First-principles data

GGA-PBEsol predicts that MnFe4Pt15 (P4/mmm) has a volume of 14.4 Å³ per atom.

r2SCAN meta-GGA predicts that AlCoMn$_{2}$ (F$\bar{4}$3m) (+0.75% (110) biaxial strain) has a volume of 13.0 Å³ per atom.

GGA-PBEsol gives scheelite WSrO$_{4}$ (I4$_{1}$/a) (-3.6% (110) biaxial strain) a volume of 13.8 Å³ per atom.

GGA-PBEsol predicts that Mn$_{2}$Zr$_{2}$CSn$_{2}$ (I4/mmm) has a volume of 16.8 Å³ per atom.

rVV10 gives Al$_{2}$Se$_{5}$ (C2/m) (at 4.5 GPa) a volume of 22.7 Å³ per atom.

r2SCAN meta-GGA predicts that epsilon-SnAg$_{3}$ has a volume of 18.8 Å³ per atom. In experiments on it, the volume is 18.49 Å³/atom (diffraction).

r2SCAN meta-GGA predicts that Ge$_{5}$STe$_{4}$ (Imm2) has a volume of 26.5 Å³ per atom.

GGA-PBEsol gives LuAlLa$_{2}$O$_{6}$ (Pm) (under uniaxial strain of -1% in the [001] direction) a volume of 16.2 Å³ per atom.

OFR2 predicts that Fe$_{5}$Si (P$\bar{6}$2m) (+1% (0001) biaxial strain) has a volume of 10.4 Å³ per atom.

DFT-LDA gives PbHgSeTe (R3m) a volume of 34.5 Å³ per atom.

CHGNet 0.3.0 (machine-learned potential) predicts that Sr3PbSn2O9 (P-3m1) (at 16 GPa) has a volume of 13.3 Å³ per atom.

r2SCAN+SOC predicts that CdMg$_{5}$ (Amm2) has a volume of 21.9 Å³ per atom.

SevenNet-l3i5 (machine-learned potential) gives Cs2AuH5 (I4mm) (-2% biaxial strain in the (001) plane) a volume of 22.5 Å³ per atom.

HSE06 hybrid DFT predicts that In$_{2}$AgLiSe$_{4}$ (I$\bar{4}$) (+2% (100) biaxial strain) has a volume of 27.7 Å³ per atom.

rVV10 predicts that Sn$_{2}$NbSe$_{2}$S$_{4}$ (C2/m) (-0.75% (001) biaxial strain) has a volume of 23.8 Å³ per atom.

PET-OMAD-S (machine-learned potential) predicts that La3Cu3Sb4 (I-43d) (at 4 GPa) has a volume of 22.1 Å³ per atom.

PET-MAD-S 1.6 (machine-learned potential) gives Al$_{2}$CdO$_{4}$ (P2$_{1}$/m) (+1% (001) biaxial strain) a volume of 10.4 Å³ per atom.

HSE06 hybrid DFT predicts that Ca3ScNSb2 (Immm) has a volume of 24.3 Å³ per atom.

DFT-LDA gives InSbSe$_{2}$ (P4/mmm) a volume of 24.8 Å³ per atom.

HSE06 hybrid DFT gives La2Sn2O7 (Fd-3m) (+3% uniaxial strain along [110]) a volume of 14.1 Å³ per atom.

r2SCAN+D3(BJ) predicts that C$_{12}$H$_{14}$N$_{4}$O$_{6}$Zn (P$\bar{1}$) (at 2 GPa) has a volume of 8.4 Å³ per atom. In experiments on C12H14N4O6Zn (P-1) at ambient pressure, the volume is 9.92 Å³/atom (293 K, diffraction).

GGA-PBEsol gives Bi$_{3}$Mn$_{4}$ (C2/m) a volume of 19.6 Å³ per atom.

r2SCAN meta-GGA predicts that SrMg2Pt (Cmcm) has a volume of 24.9 Å³ per atom.

r2SCAN meta-GGA predicts that VNa$_{3}$Te$_{4}$ (P$\bar{4}$3m) has a volume of 53.6 Å³ per atom.